Formula & Symmetry & System & Theory & Cell volume per atom [Å³ per atom] & experiment \\
\hline
Sn$_3$CuO$_4$ & P4mm & at 1.5 gigapascals & LDA & 15.2 & - \\
MoHfN$_2$ & P-6m2 & - & r²SCAN & 10.9 & - \\
TaSe$_2$ (tantalum diselenide) & P6$_3$/mmc & at 1 gigapascals & LDA & 20.4 & TaSe2 (P63/mmc) at ambient pressure: volume = 21.58 Å³/atom (diffraction) \\
TiAl (titanium aluminide) & P-6m2 & +3% biaxial strain parallel to (0001) & GGA-PBE & 17.3 & - \\
ordered Ge$_{0.25}$Si$_{0.75}$ & P3m1 & - & GGA-PBE & 21.2 & - \\
rhombohedral Bi₂FeAlO₆ & R3 & - & MACE-MPA-0 (machine-learned potential) & 12.4 & - \\
Sn₃SSeTe & C2 & C2 order with 71% unlike pairs & GGA-PBE & 29.0 & - \\
alpha-cadmium(II) sulfate & Pmn2$_1$ & -1.5% biaxial strain parallel to (001) & GGA-PBE & 12.9 & unstrained CdSO4 (Pmn21): volume = 12.12 Å³/atom (diffraction) \\